Computed values

filled skutterudite LaFe4Sb12 by optB88-vdW → elastic constant C33 188 GPa, elastic constant C44 45.8 GPa, elastic constant C66 45.8 GPa
Li2In2GeS6 [Cc] by rVV10 → calculated least direct gap 1.73 eV; vs measured: band gap 3.45 eV (powder)
spinel Co3S4 by r2SCAN+D4 (remark: in its own antiferromagnetic order) → net magnetic moment 0.0 μB/atom
perovskite BaZrS3, on the r2SCAN+rVV10 structure by r2SCAN meta-GGA → electronic permittivity 8.26
monoclinic BiMnO3 [C2/c] by MS2 → lattice constant a 9.538 Å, lattice constant b 5.593 Å, lattice constant c 9.843 Å, cell angle β 110.89 degrees; vs measured: a = 9.552, b = 5.627, c = 9.878 Å (single crystal, 300 K, single-crystal X-ray diffraction, on the paper's own axes)
cubic TlMnCl3 by HSEsol → elastic constant C33 71.3 GPa, elastic constant C44 17.1 GPa, elastic constant C66 17.1 GPa
α-Cd3P2, on the r2SCAN structure by CAM-B3LYP → calculated least direct gap 2.94 eV; vs measured: band gap 0.5 eV
CaC2-type LuC2 [I4/mmm] by BEEF-vdW, with its ensemble's spread → formation energy -0.2 eV/atom; vs measured: formation enthalpy -117 kJ/mol (298 K)
AgVO2(IO3)2 [Pccn] by SCAN → formation energy -1.0 eV/atom
Ba2BiInSe5 [Cmc2_1] by BLYP → volume 34 Å³/atom; vs measured: volume 30.29 Å³/atom (293 K, diffraction)
ErSi2 [P6/mmm] by HSE06+D3 → lattice constant a 3.984 Å, lattice constant c 3.816 Å; vs measured: a = 3.78 Å (hexagonal)
MgTe2O5 [Pbcn] by HSE06, corrected for spin-orbit coupling → calculated band gap 3.4 eV